ScLiS2 [R-3m, #166]; GGA-PBEsol; cell volume per atom: 22.1 A^3/atom
MgLaCu2Al [I-4m2, #119]; GGA-PBEsol; incompressibility: 75 GPa
AgTlS [P-6m2, #187]; N12; lowest zone-center optical phonon frequency (negative if imaginary): 47.51 cm⁻¹
SrPbCdO2ICl [Cm, #8]; r²SCAN; total (electronic + ionic) dielectric constant: 14.7
In2Ga2As3Sb [P3m1, #156], at p = 1 GPa; GAM; cell volume per atom: 29.0 A^3/atom
Ti3S [R-3c, #167]; HSE12s+SOC; density of electronic states g(E) within roughly 0.2 eV on either side of the Fermi level: 0.556 states/eV per atom
YRh4CuGa2 [P4/mmm, #123]; GGA-PBEsol; electrical resistivity at 300 K: 15.2 micro-ohm cm
NaCl-type KBr; r²SCAN; cell volume per atom: 36.1 A^3/atom [observed: volume 35.94 Å³/atom (diffraction)]
Ni5GeSi [P4/mmm, #123]; r²SCAN; basal-plane resistivity due to electron-phonon scattering at 300 K: 16.66 micro-ohm cm; phonon contribution to the c-axis resistivity at 300 K: 13.61 micro-ohm cm; total EPC strength λ: 0.109; mean free path of electrons at 300 K: 18.23 nm
AgHfSb [P4/nmm, #129]; PET-OMat-S (machine-learned potential) (remark: doubtful: it relaxed to a cell whose proportions differ from the given one's by over 8%); incompressibility: 69 GPa
NaBe4P3 [R-3m, #166]; rVV10; cell volume per atom: 14.5 A^3/atom
Lu2TaNbO8 [P2, #3]; MACE-MPA-0+D3(BJ) (machine-learned potential); cell volume per atom: 11.8 A^3/atom
ZnO [R3m, #160]; rigid-ion Morse (force field) (remark: without LO-TO splitting); maximum zone-center phonon frequency (no LO-TO splitting): 665 cm⁻¹ [observed: ZnO (P63mc): highest zone-centre phonon 551.7 cm⁻¹ (single crystal, 10 K, inelastic neutron scattering)]
InAl3N3As [R3m, #160], biaxially strained by -0.75% in the (0001) plane; r²SCAN (remark: doubtful: the k-mesh, or the interpolation on it, may be too coarse; without LO-TO splitting); maximum zone-center phonon frequency (no LO-TO splitting): 750 cm⁻¹
Ti3GaC [Pm-3m, #221]; HSE; cell volume per atom: 14.1 A^3/atom
CuRh3 [I4/mmm, #139]; r2SCAN+rVV10; cell volume per atom: 13.2 A^3/atom
Ni3ZnC [Pm-3m]; r²SCAN; lowest zone-center optical phonon frequency (negative if imaginary): 149.6 cm⁻¹
Ga3Al2N4P [Cm, #8], biaxially strained by -2% in the (010) plane; HSE; calculated E_g^dir: 1.895 eV; strain energy: 11.68 meV/atom; avg. in-plane stress (+ = tension): -7.680 GPa
BaZnAgGe2 [I-4m2, #119]; PET-OMAD-S (machine-learned potential) (remark: without LO-TO splitting); maximum zone-center phonon frequency (no LO-TO splitting): 208 cm⁻¹
CsRbGaInO4 [P2/m, #10]; r²SCAN (remark: without LO-TO splitting); maximum zone-center phonon frequency (no LO-TO splitting): 524 cm⁻¹
fergusonite LuNbO4; PBEsol0+SOC; cell volume per atom: 11.5 A^3/atom
CuInBi [P63mc]; r²SCAN; unit cell dimension a: 4.432 Å; c: 8.405 Å; crystallographic density D_x: 8.996 g/cm3; ⟨d_NN⟩: 2.749 Å
AlAs [P4_2/mnm, #136]; HSE; calculated E_g^dir: 2.295 eV [observed: AlAs (F-43m): smallest direct gap 3.1 eV (300 K, at Gamma)]
Sr2PtAl [R3m]; r²SCAN; calculated electronic band gap: 0.00 eV
La2AlInO6 [R-3, #148]; SevenNet-0 (machine-learned potential); maximum zone-centre vibrational frequency of the computational cell: 668.3 cm⁻¹
Pb3STeSe [C2/m, #12]; HSE; cell volume per atom: 30.1 A^3/atom
La5Ag [P4/mmm, #123], biaxially strained by +1% in the (110) plane; GGA-PBEsol; calculated electronic band gap: 0.00 eV
InGa3N4 [R3m, #160]; HSE; calculated electronic band gap: 1.75 eV [observed: InGa3N4 (alloy, P63mc): band gap 2.55 eV (film, 105 nm, 295 K, optical transmission)]
CsKLi2ZrTe4 [P2]; r2SCAN+SOC; orientationally averaged effective hole mass (harmonic average): 0.768 m_e
Sc3Co2Ga [P4/mmm, #123]; PET-OMat-S (machine-learned potential); cell volume per atom: 16.6 A^3/atom
2H-WS2, at p = 3 GPa; GFN1-xTB (tight binding); cell volume per atom: 16.3 A^3/atom [observed: WS2 (P63/mmc) at ambient pressure: volume 17.68 Å³/atom (diffraction)]
BaLi3 [Pmmm, #47], keeping the BaMg3 lattice; MS-PBEl (remark: doubtful); density of electronic states g(E) within roughly 0.2 eV on either side of the Fermi level: 0.786 states/eV per atom; average Fermi velocity: 3.891 10⁵ m/s